{"compound": "Mn4VHf", "space_group": "F-43m, no. 216", "method": "PBEsol", "lattice constant a [Å]": 6.698}
{"compound": "Ni4PtHf", "space_group": "F-43m, no. 216", "system": "neutral Ni vacancy (V(Ni)), calculated in a cell of 24 atoms", "method": "PBEsol", "density of states within about 0.4 eV of the Fermi level [states/eV per atom]": 1.190}
{"compound": "(11-20) TiZrHf2N4 surface", "space_group": "R-3m, no. 166", "system": "slab thickness = 7.9 Å", "method": "PBEsol", "surface energy [J/m2]": 2.97}
{"compound": "(111) SnRa2 surface", "space_group": "Fm-3m, no. 225", "system": "slab thickness = 4.9 Å", "method": "SCAN+rVV10", "electron affinity [eV]": 2.19}
{"compound": "Pt2Ti2SSe7", "space_group": "P3m1, no. 156", "system": "neutral S-on-Se antisite (S(Se)) (site 4 of 7), 36-atom supercell, referenced to the pure elements", "method": "r2SCAN+SOC", "remark": "doubtful: it includes the strain energy of another functional's geometry", "formation energy [eV]": -0.11}
{"compound": "Cu3PSe4", "space_group": "Pmn21", "system": "Pt substituting for Cu (site 2 of 2), 1 in 12", "method": "LDA", "calculated gap between filled and empty levels [eV]": 0.000}
{"compound": "Co2NiPt7Cu6", "space_group": "P1", "method": "MACE-MPA-0 (machine-learned potential)", "bulk modulus [GPa]": 192}
{"compound": "Mg2SeI2", "system": "neutral Se vacancy in a sheet, 35-atom cell", "method": "HSE12s", "remark": "doubtful", "calculated widest gap near the Fermi level [eV]": 1.763}
{"compound": "HfGeO4", "space_group": "I41/a", "method": "LDA", "remark": "doubtful: it includes the strain energy of another functional's geometry", "formation energy [eV/atom]": -3.02}
{"compound": "orthorhombic antiperovskite Ba3SiO", "method": "HSE06", "calculated widest gap near the Fermi level [eV]": 0.694, "calculated gap between filled and empty levels [eV]": 0.694, "observed": "band gap = 0.62 eV (orthorhombic inverse perovskite, ceramic, 300 K, diffuse reflectance)"}
{"compound": "B2 AlNi", "space_group": "Pm-3m, no. 221", "system": "Mn dopant on a Ni site (Mn(Ni)), 1 out of 16", "method": "HSE06", "density of states within about 0.4 eV of the Fermi level [states/eV per atom]": 0.351}
{"compound": "Zr2Bi4AgLi3O8Se4", "space_group": "C222, no. 21", "method": "PBEsol", "volume [Å³/atom]": 15.5}
{"compound": "Pd5TiSi", "space_group": "P4/mmm, no. 123", "system": "neutral Ti-on-Si antisite (Ti(Si)), 28-atom supercell, referenced to the pure elements", "method": "PET-OMat-S (machine-learned potential)", "formation energy [eV]": 1.66}
{"compound": "Mg3Se2Te", "space_group": "Cc", "system": "(010) surface, 13.0 Å film", "method": "PBEsol", "calculated band gap [eV]": 2.48}
{"compound": "Cu3Ag", "system": "(110)-oriented slab, roughly 8 Å in thickness, a {100} face of the cubic parent, outermost silver substituted with indium", "method": "SOGGA", "density of states within about 0.2 eV of the Fermi level [states/eV per atom]": 0.374}
{"compound": "AlNiRuNb", "space_group": "F-43m, no. 216", "method": "r²SCAN", "density of states within about 0.4 eV of the Fermi level [states/eV per atom]": 0.906}
{"compound": "Sc2GaAl2N5", "space_group": "Imm2", "system": "neutral Al vacancy (site 2 of 2), 50-atom cell, from the pure elements", "method": "PBEsol", "formation energy [eV]": 9.05}
{"compound": "ZnSc3S", "space_group": "Cmcm, no. 63", "method": "PET-MAD-S 1.6 (machine-learned potential)", "formation energy [eV/atom]": -1.01}
{"compound": "Al2Ga2PAs3", "space_group": "Amm2, no. 38", "system": "In dopant on an Al site (In(Al)) (next to 2 As and 2 P), 1 out of 8", "method": "WC", "remark": "doubtful: it includes the strain energy of another functional's geometry", "substitution energy [eV]": 0.61}
{"compound": "Ba2NH", "space_group": "P-3m1, no. 164", "method": "PBEsol", "calculated smallest direct gap [eV]": 1.450}
{"compound": "Bi2SrLi4", "space_group": "R-3m, no. 166", "system": "neutral Sr vacancy (V(Sr)), 49-atom supercell, referenced to the pure elements", "method": "LDA", "remark": "doubtful: it includes the strain energy of another functional's geometry", "formation energy [eV]": 3.52}
{"compound": "CuHfNS", "space_group": "R-3m", "method": "HSE06", "calculated smallest direct gap [eV]": 2.834}
{"compound": "Sr2PtPd3", "space_group": "R-3m", "system": "neutral H interstitial, 24-atom cell, from the pure elements", "method": "OFR2", "remark": "doubtful: it includes the strain energy of another functional's geometry", "formation energy [eV]": -0.05}
{"compound": "ZnCu3Ca2Ge4", "space_group": "P-4m2, no. 115", "system": "neutral B interstitial (B(i)), calculated in a cell of 30 atoms", "method": "r2SCAN+SOC", "density of states within about 0.4 eV of the Fermi level [states/eV per atom]": 0.312}
{"compound": "(100) Cu4PdPt4 surface", "space_group": "I4/mmm, no. 139", "system": "slab thickness = 8.0 Å", "method": "PET-OMAD-S (machine-learned potential)", "surface energy [J/m2]": 2.29}
{"compound": "(001) FeGeO3 clinopyroxene surface", "space_group": "C2/c, no. 15", "system": "slab thickness = 10.0 Å", "method": "r²SCAN", "net magnetic moment [μB/atom]": 0.80}
{"compound": "(110) CuFeHf2 surface", "space_group": "P4/mmm, no. 123", "system": "slab thickness = 6.6 Å", "method": "r²SCAN", "net magnetic moment [μB/atom]": 0.17}
{"compound": "Al8Cu4La", "space_group": "Immm, no. 71", "system": "neutral Cu vacancy (V(Cu)), calculated in a cell of 26 atoms", "method": "HSE06", "density of states within about 0.4 eV of the Fermi level [states/eV per atom]": 0.227}
{"compound": "(10-10) Al6IrSi2 surface", "space_group": "P-62m, no. 189", "system": "slab thickness = 5.8 Å", "method": "PBEsol", "work function [eV]": 4.22}
{"compound": "Ni4Co2Mn", "space_group": "Cm, no. 8", "method": "MEAM (force field)", "volume [Å³/atom]": 11.2}
{"compound": "B20 NiSi", "space_group": "P213", "system": "Pd substituting for Si, 1 in 16", "method": "PBEsol", "substitution energy [eV]": -1.39}
{"compound": "AgZrHf2N", "space_group": "P2/m, no. 10", "system": "C dopant on a N site (C(N)), 1 out of 6", "method": "PBEsol", "substitution energy [eV]": 2.06}